Simulation summary

[MACE-MPA-0 (machine-learned potential)] AgInTe2 (space group No. 160) (remark: without LO-TO splitting): highest zone-center phonon = 173 cm⁻¹; vs expt.: AgInTe2 (I-42d): highest zone-centre phonon = 168 cm⁻¹ (far-infrared reflectivity)
[PBE] PbSn (space group I-4m2): density of states within about 0.2 eV of the Fermi level = 0.585 states/eV per atom, mean Fermi velocity = 11.52 10⁵ m/s
[LDA] SnGeSe4 (space group No. 10), -1.5% biaxial strain parallel to (100) (remark: doubtful): density of states within about 0.2 eV of the Fermi level = 0.192 states/eV per atom, energy relative to the unstrained cell = 3.433 meV/atom
[PBE] vacancy-ordered double perovskite Cs2TeCl6: mean electronic relative permittivity = 3.342, long-wavelength refractive index (mean over directions) = 1.828, birefringence (extraordinary less ordinary index) = 0.000
[HSE06] Ti2N2FBr, sheet: calculated smallest direct gap = 1.627 eV
[PBEsol] LiSbO3 (space group No. 148), fixed LiBiO3 cell: hole mass (harmonic mean over directions) = 3.829 m_e
[PBE] ZrWO5 (space group No. 25): volume = 14.0 Å³ per atom
[PBE] Al3Nb3N8 (space group No. 174): volume = 14.3 Å³ per atom
[r2SCAN] TiNbRu4Al2 (space group No. 123), +1% biaxial strain parallel to (001): lattice constant a = 4.359 Å, lattice constant c = 6.061 Å, density = 8.636 g/cm³, mean distance to the nearest neighbour = 2.651 Å, shortest distance from Al to its first shell of neighbours = 2.648 Å, longest distance from Al to its first shell of neighbours = 2.662 Å
[PW91] Sb2RuAlO6 (space group No. 12): density of states within about 0.2 eV of the Fermi level = 0.368 states/eV per atom, spin polarisation near the Fermi level = -20.16 %, largest spin moment on one atom = 0.436 μB
[r²SCAN+D3(BJ)] TiF2Cl2 (space group No. 65), -0.5% biaxial strain parallel to (010) (remark: doubtful): electron effective mass = 1.46 electron masses
[r2SCAN] LiI (space group Fm-3m): melting point = 574.2 K; vs expt.: melting point = 469 °C (cubic)
[PET-OMAD-S+D3(BJ) (machine-learned potential)] Hf2S3Se (space group No. 156), at 4 GPa: volume = 19.4 Å³ per atom
[PET-OMat-S (machine-learned potential)] Mn3Co3Sn2 (space group No. 99) (remark: not the ground state): formation energy = 0.09 eV per atom
[PW91] Co3Ag3Sb2 (space group No. 99) (remark: doubtful: it includes the strain energy of another functional's geometry): formation energy = 0.19 eV per atom
[PBE] IrNiSi (space group No. 216): formation energy = 0.01 eV per atom
[PBEsol] Zr2PtNi (space group No. 123): density of states within about 0.2 eV of the Fermi level = 1.107 states/eV per atom, mean Fermi velocity = 4.001 10⁵ m/s
[PBEsol] TaZn3 (space group No. 221): density of states within about 0.2 eV of the Fermi level = 0.314 states/eV per atom, mean Fermi velocity = 5.945 10⁵ m/s
[LDA (VWN)] 1T-FeCl2 (space group No. 164), initial structure: 1T (octahedral): magnetic moment = 1.33 μB per atom; vs expt.: FeCl2 (R-3m): saturation moment per atom = 1.467 μB (single crystal, in a saturating field, 4.2 K, saturation magnetisation above the metamagnetic transition)
[optB88-vdW] NbF5 (space group No. 87) (remark: doubtful): electron effective mass = 2.82 electron masses
[PBE] alpha-Ti, +1.6% biaxial strain parallel to (0001) (remark: without LO-TO splitting): highest zone-center phonon = 193 cm⁻¹
[PET-OMAD-S (machine-learned potential)] ZnHgSe2 (space group No. 115): volume = 25.4 Å³ per atom
[PBEsol] Cu2TlSe2 (space group No. 139): formation energy = -0.24 eV per atom; vs expt.: formation enthalpy = -118.6 kJ/mol (298 K, EMF of cells with a Cu+ solid electrolyte)
[PBEsol] LaLuCO (space group No. 160), -1.5% [0001] uniaxial strain (remark: without LO-TO splitting): highest zone-center phonon = 527 cm⁻¹